DFT results

1. NbC (space group P63/mmc): PBE cell volume per atom 11.2 Å³ per atom; vs expt.: NbC (Fm-3m): volume 11.16 Å³/atom (diffraction)
2. cubic Cd₃AgZn₄ (space group Im3̄m): PBEsol cell volume per atom 17.0 Å³ per atom
3. Ni2SSe (space group P-6m2): PET-OMat-S (machine-learned potential) cell volume per atom 14.4 Å³ per atom
4. HfO2 (space group P42/nmc): PET-MAD-S 1.6 (machine-learned potential) cell volume per atom 11.1 Å³ per atom; vs expt.: HfO2 (P21/c): volume 11.53 Å³/atom (diffraction)
5. ZrSe2 (space group P21/c): MACE-MPA-0 (machine-learned potential) cell volume per atom 23.5 Å³ per atom
6. orthorhombic ordered In₀.₈Al₀.₂Sb (space group Imm2): PET-MAD-S 1.6+D3(BJ) (machine-learned potential) cell volume per atom 33.2 Å³ per atom
7. trigonal ordered Mg₀.₂₅Cd₀.₂₅Zn₀.₅O (space group P3m1): MACE-MPA-0 (machine-learned potential) cell volume per atom 13.4 Å³ per atom
8. orthorhombic ordered Ga₀.₂Al₀.₈P₀.₆As₀.₄ (space group Imm2): PBE cell volume per atom 21.9 Å³ per atom
9. rhombohedral MgZrO₃ (space group R3̄): MACE-MPA-0 (machine-learned potential) cell volume per atom 12.1 Å³ per atom
10. Sn3Si5 (space group P-43m): PBEsol cell volume per atom 25.0 Å³ per atom
11. monoclinic ordered Zn₀.₇₅Cd₀.₂₅Se₀.₅S₀.₅ (space group Pm): Stillinger-Weber (force field) cell volume per atom 22.5 Å³ per atom
12. trigonal ZrMoCN (space group P3m1): LDA cell volume per atom 10.7 Å³ per atom
13. cubic SbO (space group Pm3̄m): PBEsol cell volume per atom 16.4 Å³ per atom
14. monoclinic SrHfRu₄Si₄ (space group C2/m): PBEsol cell volume per atom 16.1 Å³ per atom
15. orthorhombic ordered Mg₀.₇₅Zn₀.₂₅O (space group Cmmm): r²SCAN cell volume per atom 9.4 Å³ per atom
16. defect chalcopyrite ZnGa2Se4 (space group I-4): PBEsol cell volume per atom 23.5 Å³ per atom
17. CrMnTe2 (space group P-3m1): PET-OMat-S (machine-learned potential) cell volume per atom 23.2 Å³ per atom
18. monoclinic Sc₃AlIn₂N₆ (space group Cm): SevenNet-0 (machine-learned potential) cell volume per atom 11.6 Å³ per atom
19. hexagonal WRh₃ (space group P6₃/mmc): MACE-MPA-0 (machine-learned potential) cell volume per atom 14.4 Å³ per atom; vs expt.: volume 14.00 Å³/atom (diffraction)
20. Al4As3Sb (space group Amm2): PET-MAD-S 1.6 (machine-learned potential) cell volume per atom 24.5 Å³ per atom
21. ZrTi2N3 (space group C2/c): MACE-MPA-0 (machine-learned potential) cell volume per atom 10.6 Å³ per atom
22. monoclinic ordered Mg₀.₂₅Cd₀.₅Zn₀.₂₅Te (space group Cm): MACE-MPA-0 (machine-learned potential) cell volume per atom 34.4 Å³ per atom
23. rhombohedral CSi₃ (space group R3̄): PBE cell volume per atom 13.7 Å³ per atom
24. trigonal In₅AlN₆ (space group P31m): PET-OMAD-S (machine-learned potential) cell volume per atom 14.5 Å³ per atom